When RhN in Fm-3m is calculated with DFT-r2SCAN, the cell volume per atom is 10 A^3/atom.
We ran DFT-r2SCAN on Li₄Zn₂GeSi in P6̄m2, #187 and found that its cell volume per atom is 16 A^3/atom.
When bismuth niobate in I4₁/a, #88 is calculated with r²SCAN+rVV10, the cell volume per atom is 13 A^3/atom. Measurements on BiNbO4 (P-1) find a volume of 13.55 Å³/atom (diffraction).
When SrYbHf2O6 in Pmc21 is calculated with DFT-r2SCAN, the cell volume per atom is 13 A^3/atom.
When CsYHgTe₃ in Cmcm, #63 is calculated with HSEsol, the cell volume per atom is 36 A^3/atom.
We ran DFT-r2SCAN on CaMgC in P4/nmm and found that its cell volume per atom is 16 A^3/atom.
We ran DFT-PBE on PrCoGe in I4₁md, #109 and found that its cell volume per atom is 21 A^3/atom. When PrCoGe (P4/nmm) is measured, the volume is 19.67 Å³/atom (diffraction).
When Na₂RuNbO₆ in P2₁/c, #14 is calculated with r²SCAN+rVV10, the cell volume per atom is 11 A^3/atom.